DFT results

- monoclinic As4Ga2Sr3 (space group #15), temperature: 300, doping: 20: a constant relaxation time in r2SCAN with spin-orbit coupling Seebeck coefficient at 300 K and an electron concentration of 10²⁰ cm⁻³ in the constant relaxation time approximation -105 μV K⁻¹, Seebeck coefficient at 300 K and a hole concentration of 10²⁰ cm⁻³ in the constant relaxation time approximation 61 μV K⁻¹
- orthorhombic CrHO4Ti (010) surface (space group #26): DFT (r2SCAN) H2 adsorption energy ΔE_ads in the molecular state from r2SCAN -0.13 eV
- rhombohedral NdRbSe2 (space group #166): DD-r2SCANH (remark: 4f levels left out) theoretical bandgap 3.27 eV
- rhombohedral N2YZr (space group #166), interstitial C atom: DFT (r2SCAN) (remark: with one N atom pushed out of its site) binding energy of an extra carbon atom to the host lattice -3.55 eV, ΔV on adding one C atom 12.8 Å³
- orthorhombic AlGa2N3 (space group #36): DFT (r2SCAN) density 5.22 g cm⁻³, energy relative to competing phases 1 meV atom⁻¹, atomisation energy per atom 4.92 eV per atom
- rhombohedral SSc2Se2 (0001) surface (space group #166): r2SCAN+rVV10 valence band maximum below the vacuum level 6.75 eV
- CuSbAs2 (space group I-42d), (112) surface: r2SCAN+rVV10 surface energy 0.56 J m⁻²
- orthorhombic F4KPr (space group #62): r2SCAN+rVV10 ΔEf -4.03 eV per atom
- γ-Ca2GeO4, interstitial Mg atom: the study of a defect (r2SCAN, against HSE06's band edges) formation energy of the defect with the Fermi level at mid-gap, under growth conditions that favour it 0.91 eV, ΔEf of the interstitial (EF at mid-gap, μ of the pure element) -1.66 eV
- enargite-type Cu3PS4, without spin polarization: DFT (r2SCAN) average volume per atom 17.1 Å3/atom; vs experiment: Cu3PS4 (Pmn21): volume = 17.52 Å³/atom (diffraction)
- trigonal As2Cl9Cs3 (space group #164): hybrid DFT (HSE06) theoretical bandgap 3.20 eV
- hexagonal LaMg3Sb3 (space group #194): r2SCAN+rVV10 theoretical bandgap 0.77 eV